Simulation summary

We ran GGA-PBEsol on the trigonal SnInAg (11-20) surface (#156) (thickness t = 8.7 Å) and found that its WF is 4.2 eV.
When the tetragonal ZrSiS (100) surface (#129) (thickness t = 16.0 Å) is calculated with r²SCAN, the WF is 4.6 eV.
When the trigonal WHfC (11-20) surface (#156) (thickness t = 6.2 Å) is calculated with GGA-PBE, the WF is 3.4 eV.
When the rhombohedral PbInTe2 (11-20) surface (#166) (thickness t = 6.8 Å) is calculated with GGA-PBE, the WF is 4.6 eV.
We ran LDA on the orthorhombic TiHfGe2Si2 (110) surface (#22) (thickness t = 4.3 Å) (remark: doubtful) and found that its WF is 3.8 eV.
We ran GGA-PBEsol on a (110) film of PtNiSi2 (about 9 Å thick, with Co for the outermost Ni) and found that its WF is 5.0 eV.
When the orthorhombic TaTiSiGe (100) surface (#59) (thickness t = 3.6 Å) is calculated with GGA-PBEsol, the WF is 4.1 eV.
When the orthorhombic IrRuO4 (010) surface (#65) (thickness t = 9.5 Å) is calculated with LDA, the WF is 6.0 eV.
When the (001) surface of marcasite FeTe2 (Pnnm) (11.5 Å film) is calculated with LDA (remark: doubtful), the WF is 5.1 eV.
We ran GGA-PBEsol on the (0001) surface of WCoAl (P3112) (4.3 Å film) and found that its WF is 4.5 eV.
We ran GGA-PBEsol on the (010) surface of Hf2ZrMoC4 (C2/m) (6.5 Å film) and found that its WF is 3.4 eV.
When the (110) surface of CoNi2Cu (Pmm2) (8.0 Å film) is calculated with WC, the WF is 5.1 eV.
We ran LDA on the orthorhombic SiWO4 (100) surface (#65) (thickness t = 12.7 Å) and found that its WF is 5.7 eV.
When a (111) film of Rh (about 11 Å thick, with Pt for the outermost Rh) is calculated with GGA-PBE, the WF is 5.5 eV.
When the (001) surface of NaTl (Fd-3m) (17.3 Å film) is calculated with GGA-PBEsol, the WF is 3.0 eV.
When the hexagonal MoZrN2 (11-20) surface (#187) (thickness t = 7.3 Å) is calculated with GGA-PBEsol, the WF is 3.8 eV.
We ran r²SCAN on the cubic Mn (311) surface (#225) (thickness t = 13.6 Å) (remark: doubtful) and found that its WF is 4.5 eV. Experiment gives Mn (I-43m) a work function of 4.1 eV (photoelectric).
When the cubic BiLiPd2 (110) surface (#225) (thickness t = 9.1 Å) is calculated with GGA-PBE, the WF is 3.8 eV.
We ran optB88-vdW on the orthorhombic FeMoP (010) surface (#62) (thickness t = 3.6 Å) (remark: doubtful) and found that its WF is 4.7 eV.
When the orthorhombic NiFeB (110) surface (#69) (thickness t = 5.3 Å) is calculated with GGA-PBEsol, the WF is 4.7 eV.
When a sheet of NbS2 (P-3m1) (4 layers) is calculated with rSCAN, the WF is 5.6 eV.
When the orthorhombic Al2CuIr (110) surface (#67) (thickness t = 4.3 Å) is calculated with r²SCAN, the WF is 4.8 eV.
When the α-Fe (111) surface (thickness t = 4.0 Å) is calculated with AM05, the WF is 3.5 eV. Measurements on it find a work function of 4.81 eV (bcc, single crystal, (111) face, photoemission).
We ran GGA-PBE on the cubic Mo (110) surface (#229) (thickness t = 6.7 Å) and found that its WF is 4.7 eV. As measured, it has a work function of 4.95 eV ((110) face).